Simulation summary

| Crystal | Symmetry | Case | Functional | Volume [Å³/atom] | observed |
|---|---|---|---|---|---|
| Sc$_2$Pd$_3$Sn | #164 | - | r2SCAN | 17.6 | - |
| Y$_{35}$ScMo$_6$O$_{72}$ | #1 | - | r2SCAN | 13.4 | - |
| Zr$_3$Ga | #221 | - | r2SCAN | 20.5 | - |
| HgAlSbTe | #160 | - | r2SCAN+rVV10 | 31.6 | - |
| Lu$_8$CuGe$_3$O$_{20}$ | #1 | - | r2SCAN | 13.3 | - |
| Sr$_5$V$_3$O$_{13}$ | #176 | - | r2SCAN+rVV10 | 15.3 | - |
| Bi2Sn3Te6 | R-3m | - | HSE06 | 33.8 | - |
| Li$_2$Ti$_6$O$_{13}$ | #12 | - | HSE06 | 12.3 | volume 12.32 Å³/atom (diffraction) |
| scheelite-type YVO$_4$ | - | - | r2SCAN+rVV10 | 11.7 | YVO4 (I41/amd): volume 13.28 Å³/atom (diffraction) |
| HfTaB$_2$ | #59 | - | r2SCAN | 12.0 | - |
| La$_3$GaSe$_2$ | #71 | - | r2SCAN+rVV10 | 29.2 | - |
| ordered BeGe$_{0.5}$Si$_{0.5}$As$_2$ | #82 | - | r2SCAN | 19.4 | - |
| Ti$_5$Ga$_3$ | #193 | - | r2SCAN | 16.4 | volume 16.55 Å³/atom (diffraction) |
| ordered Ba$_{0.5}$Sr$_{0.5}$O | #123 | - | r2SCAN | 19.4 | - |
| Nb4Ru | R-3m | - | r2SCAN | 17.0 | - |
| Hf6Ni16Ge7 | Fm-3m | - | r2SCAN | 13.1 | - |
| Al5O3N3 | Pmm2 | - | r2SCAN | 11.3 | - |
| Y$_4$C$_3$ | #221 | NM calculation | r2SCAN | 18.6 | - |
| PbSnS3 | Pnma | - | r2SCAN+rVV10 | 23.7 | - |
| Cu$_{18}$Sc$_{17}$TiO$_{36}$ | #164 | - | r2SCANh | 12.6 | - |
| SnSbTe$_3$ | #11 | - | r2SCAN+rVV10 | 32.6 | - |
| RbScHBP$_2$O$_9$ | #2 | - | r2SCAN | 12.4 | volume 12.35 Å³/atom (293 K, diffraction) |
| Pd$_6$C | #15 | - | r2SCAN | 14.0 | - |
| Hf$_4$BN$_3$ | #166 | - | r2SCAN+rVV10 | 12.1 | - |